Calculated properties

Crystal  Space group  Case  lab value  Theory  Remark  Bulk modulus B [GPa]
B1 CdSe  -  initially in the B1 phase  bulk modulus = 74 GPa (6-coordinate, high-pressure phase)  revPBE+D3(BJ)  -  71
AuNiB  Pmn21  -  -  SevenNet-l3i5 (machine-learned potential)  doubtful: it relaxed to a cell whose proportions differ from the given one's by over 8%  179
Y2Sc3InP6  Cm  -  -  PET-OMat-S (machine-learned potential)  -  85
Sr₂RuSnO₆ (strontium ruthenium tin oxide)  #12  -  -  SevenNet-l3i5 (machine-learned potential)  -  156
Mg₂Co intermetallic  #180  -  -  MACE-MPA-0 (machine-learned potential)  -  65
CrPt₂CoO₄ (chromium platinum cobalt oxide)  #12  -  -  SevenNet-0 (machine-learned potential)  doubtful: it relaxed to a cell whose proportions differ from the given one's by over 8%  160
anatase HfO2  I41/amd  -  HfO2 (PbCl2 type, Pnma): bulk modulus = 340 GPa  DFT-PBEsol  -  191
Ti₂NbPt intermetallic  #225  -  -  PET-OMat-S (machine-learned potential)  -  167
body-centered cubic Ta  -  -  bulk modulus = 196 GPa (single crystal, 298 K, ultrasonic pulse superposition)  DFT-PBE  -  195
rhombohedral Bi₂Se₃  -  -  bulk modulus = 53 GPa (rhombohedral tetradymite, 300 K, high-pressure powder XRD)  PBE+D3(BJ)  -  39
MgZr₂N₃Br  #123  lattice parameters set to MgZr₂N₃I values  -  DFT-PBEsol  -  72
HfSiO₄  #65  -  -  r2SCAN+D3(BJ)-ATM  -  269
Ga3P2As  Imm2  -  -  PET-MAD-S 1.6 (machine-learned potential)  -  72
Mg₂Zn₄Se₃Te₃  #156  -  -  MACE-MPA-0+D3(BJ) (machine-learned potential)  -  49
BaPtPb intermetallic  #187  -  -  PET-MAD-S 1.6 (machine-learned potential)  -  48
Ti₄HfCN₄  #160  -  -  PET-OMat-S (machine-learned potential)  -  253